ZnCoRbP2 (I-4m2) / r2SCAN / mean atomic volume: 21 Å³ per atom
Ni4Mg3O8 (R-3m) / r2SCAN / energy of the lowest non-ferromagnetic order relative to the ferromagnetic state: -7 meV per magnetic atom
KGe2Cl5 (I4/mcm) / r²SCAN+rVV10 / crystal density: 2.95 g/cc / decomposition energy (negative if stable): 8 meV atom⁻¹ / cohesive energy E_c: 3.27 eV atom⁻¹
ReO5P (C2/c) / r2SCAN / maximum local magnetic moment: 0.76 Bohr magnetons / saturation magnetization: 0.00 T / energy of the lowest non-ferromagnetic order relative to the ferromagnetic state: -39 meV per magnetic atom
BaRaCs2Br6 (Fm-3m) / r²SCAN+rVV10 / crystal density: 3.68 g/cc / decomposition energy (negative if stable): 160 meV atom⁻¹ / cohesive energy E_c: 3.62 eV atom⁻¹
BiAuLu (P63/mmc) / r2SCAN / mean atomic volume: 25 Å³ per atom
Si2B3O4S3 (C2/m) / r²SCAN+rVV10 / crystal density: 2.48 g/cc / decomposition energy (negative if stable): 20 meV atom⁻¹ / cohesive energy E_c: 5.85 eV atom⁻¹
plumbous iodide (PbI2) (Fd-3m) / PBE / formation energy from the elements: -0.7 eV atom⁻¹ [experimental value: PbI2 (P-3m1): formation enthalpy = -175 kJ/mol]
alpha-iron(III) oxyhydroxide / r²SCAN+U+rVV10 / calculated minimum direct band gap: 2.29 eV
SrP2N4 (P6322) / PBE / mean atomic volume: 13 Å³ per atom
Os2Gd2O11 (I4/mmm) / r2SCAN / net spin moment: 0.0 μB per atom
tungsten(VI) nitride chloride (WNCl3) (P42nm) / r²SCAN+U+rVV10 / crystal density: 4.50 g/cc / decomposition energy (negative if stable): 229 meV atom⁻¹
MgPb2F6 (I4/mmm) / DD-r²SCANH with spin-orbit coupling / calculated band gap E_g: 7.3 eV
alpha-MnAs (P63/mmc) / PBE / maximum local magnetic moment: 2.87 Bohr magnetons / saturation magnetization: 1.05 T / magnitude of the spin polarisation of the Fermi-level density of states: 27 % / energy of the lowest non-ferromagnetic order relative to the ferromagnetic state: 2 meV per magnetic atom [experimental value: ordered moment = 3.4 μB (NiAs type, for Mn), saturation magnetisation = 0.842 T (hexagonal)]
HgRb2 (Fm-3m) / PBE / crystal density: 3.43 g/cc / decomposition energy (negative if stable): 23 meV atom⁻¹ / cohesive energy E_c: 0.72 eV atom⁻¹ / total density of states (TDOS) at E_F: 0.32 per eV per atom
BiAuCa2 (Cmcm) / r2SCAN / crystal density: 6.48 g/cc / cohesive energy E_c: 3.29 eV atom⁻¹ / total density of states (TDOS) at E_F: 0.17 per eV per atom
Ir3Pt2B3 (P3m1) / r2SCAN / calculated band gap E_g: 0.0 eV
AgIrO3 (Fd-3m) / r2SCAN / crystal density: 9.07 g/cc / decomposition energy (negative if stable): 30 meV atom⁻¹ / cohesive energy E_c: 4.31 eV atom⁻¹ / total density of states (TDOS) at E_F: 0.28 per eV per atom
KCaGeSe3 (Cm) / PBE / formation energy from the elements: -1.2 eV atom⁻¹
CeIr2B2 (Fddd), temperature: 1200 / PET-OMat, by classical dynamics at 300 K / linear expansion coefficient α at 300 K from uMLIP molecular dynamics: 7.3 ppm/°C
Ba2MnAs2 (Ibam) / r2SCAN / maximum local magnetic moment: 4.06 Bohr magnetons / saturation magnetization: 0.00 T / energy of the lowest non-ferromagnetic order relative to the ferromagnetic state: -164 meV per magnetic atom
BaAg2TiSe4 (Pma2) / r2SCAN / formation energy from the elements: -1.1 eV atom⁻¹
Ti4LaSr2NaO12 (P-42m) / r²SCANh / mean atomic volume: 12 Å³ per atom
Al9Pt4Ge (R3m) / a learned potential, which relaxed it where DFT didn't / relaxed volume (MLIP only): 17.96 Å³ per atom / formation energy of the structure optimised solely with a machine-learnt potential: -0.706 eV atom⁻¹ / E_hull (ML potential only, no DFT relaxation): 79 meV atom⁻¹
SBr3Cl (I-43m) / r²SCAN+rVV10 / net spin moment: 0.0 μB per atom
MgLiRbI4 (I222) / r2SCAN / crystal density: 3.48 g/cc / decomposition energy (negative if stable): 3 meV atom⁻¹ / cohesive energy E_c: 2.71 eV atom⁻¹
Rb2TlInS4 (C222) / HSE06 / calculated minimum direct band gap: 2.11 eV
VMoCo2B6 (Amm2) / PBE / elastic shear modulus: 191 GPa / elastic modulus (E): 473 GPa
OsFeSr2O6 (Fm-3m) / r2SCAN / formation energy from the elements: -2.2 eV atom⁻¹
HgTl2SiTe4 (I-42m) / HSE06 with spin-orbit coupling / calculated band gap E_g: 0.8 eV
Rb3BO3 (P63/m) / PBE / crystal density: 2.70 g/cc / decomposition energy (negative if stable): -97 meV atom⁻¹ / cohesive energy E_c: 4.42 eV atom⁻¹
Ti7Zr6B16 (P-3m1) / r2SCAN / mean atomic volume: 11 Å³ per atom